The (10-12) surface of Sc2SbP (P63/mmc) was studied in r²SCAN, where its E_surf equals 1.15 J m⁻².

MgZn2Te3 (Cc) was studied in HSE06, where its κ_L along a at room temperature (HSE06, BTE) equals 12.49 W m⁻¹ K⁻¹, its lattice thermal conductivity along the b axis at room temperature from the Boltzmann transport equation with HSE06 equals 11.70 W m⁻¹ K⁻¹, its lattice thermal conductivity along the c axis at room temperature (BTE, HSE06) equals 12.29 W m⁻¹ K⁻¹, its phonon mean free path at 50% cumulative lattice thermal conductivity at room temperature (BTE, HSE06) equals 391.0 nm, its isotropic average of κ_l at room temperature in the absence of isotopic disorder (HSE06 Boltzmann transport calculation) equals 12.36 W m⁻¹ K⁻¹ and its relative contribution of four-phonon processes to the scattering of heat-carrying modes at room temperature, from the Boltzmann transport equation with HSE06 equals 19.7 %.

As measured, WSe2 (P63/mmc) has a thermal conductivity of 40 W/(m K) (in the basal plane, 295 K, time-domain thermoreflectance). 2H-WSe2 was studied in Boltzmann equation in r2SCAN+D4, where its fractional contribution of intermode tunnelling to κ_ph at room temperature from the phonon Boltzmann equation in r2SCAN equals 0.00 %, its r2SCAN BTE lattice thermal conductivity at room temperature, averaged over x, y and z equals 38.55 W m⁻¹ K⁻¹, its average frequency-normalised phonon broadening at room temperature from r2SCAN including dispersion interactions equals 0.2 %, its minimum over directions of the lattice thermal conductivity (LTC) at room temperature using r²SCAN with a dispersion correction equals 2.20 W m⁻¹ K⁻¹ and its r2SCAN Boltzmann-transport lattice thermal conductivity anisotropy (highest/lowest direction) at room temperature equals 25.75.

Within AMSET (r2SCAN's bands fitted to HSE06's, without spin-orbit coupling), ZnBeO2 (I-42d, #122) (temperature: 300, bands: hse06, carriers: electrons, doping: 19) is found to have an electron mobility at room temperature (AMSET) of 171 cm²/Vs, an AMSET-calculated n-type mobility at room temperature along the axis with the second-highest mobility of 171 cm²/Vs, a ratio of POP to total scattering rate for electrons in the pristine crystal at room temperature of 87 %, a polar optical phonon scattering rate of electrons in the pure crystal at room temperature of 22.4 per ps, an AMSET carrier mobility at an n-type doping level of 10¹⁹ cm⁻³ and T = 300 K of 96 cm²/Vs and an AMSET n-type conductivity at room temperature for n = 10¹⁹ cm⁻³ of 153 S/cm.

Sr2Ga2TaSbO10 (P2/c, #13) was studied in r²SCAN, where its E_form equals -2.61 eV/atom.

double perovskite Sr2LuBiO6(010) surface was studied in r2SCAN+rVV10, where its E_surf equals 1.48 J m⁻².

Within HSE06, laihunite (Fe3Si2O8) is found to have a computed band-gap energy of 1.41 eV.

The (221) surface of Ti6TlBi (Pm-3) was studied in r²SCAN, where its E_surf equals 1.65 J m⁻².

Experiment gives BeTe (F-43m) an electronic permittivity of 6.9. Within r²SCAN, BeTe (F-43m, #216) is found to have a high-frequency dielectric constant ε_∞ of 6.90.

Mg2HgZn2Se5 (C2, #5) was studied in r2SCAN+rVV10, where its theoretical density equals 5.14 g/cm^3, its energy relative to the most stable decomposition products equals 26 meV atom⁻¹ and its cohesive energy equals 3.07 eV/atom.

When SrCaGe (Pnma) is measured, the volume is 30.77 Å³/atom (diffraction). Within r²SCAN, SrCaGe (Pnma, #62) is found to have a volume of 30.5 A^3/atom.

alpha-Li3BO3 was studied in r2SCAN+rVV10, where its computed band-gap energy equals 6.10 eV.